With PET-OMat-S (machine-learned potential), we obtain for CsPrS2 [R-3m] a volume of 32 Å³/atom. With HSE06 hybrid DFT, we obtain for tetragonal Al6AuSr [P4/mmm] a volume of 20 Å³/atom. In experiments on TiCaF6 (R-3m), the volume is 16.99 Å³/atom (diffraction). Calculations on monoclinic TiCaF6 [C2/m] with DFT-LDA yield a volume of 17 Å³/atom. Calculations on monoclinic B2NAs [C2] with rev-vdW-DF2 yield a volume of 14 Å³/atom. With r2SCAN+rVV10, we obtain for monoclinic InSc2YN4 [P2/m] a volume of 12 Å³/atom. Calculations on Mg3CuZn2CdSi2 [Amm2] with PET-MAD-S 1.6 (machine-learned potential) yield a volume of 17 Å³/atom. With r2SCAN meta-GGA, we obtain for tetragonal TaCuAg2Te4 [P-42m] a volume of 31 Å³/atom. Calculations on Na2AuCoO4 [Amm2] with r2SCAN+rVV10 (remark: not the ground state) yield a volume of 13 Å³/atom. With DFT (PBEsol), we obtain for V4Rh [C2/m] a volume of 13 Å³/atom. Calculations on Ti5C4O [Immm] with MACE-MPA-0 (machine-learned potential) yield a volume of 10 Å³/atom. Calculations on monoclinic VCaRbI2Cl4 [C2] with PET-OMat-S (machine-learned potential) yield a volume of 36 Å³/atom. Calculations on monoclinic In6Cu4IrCo [C2/m] with r2SCAN meta-GGA yield a volume of 16 Å³/atom.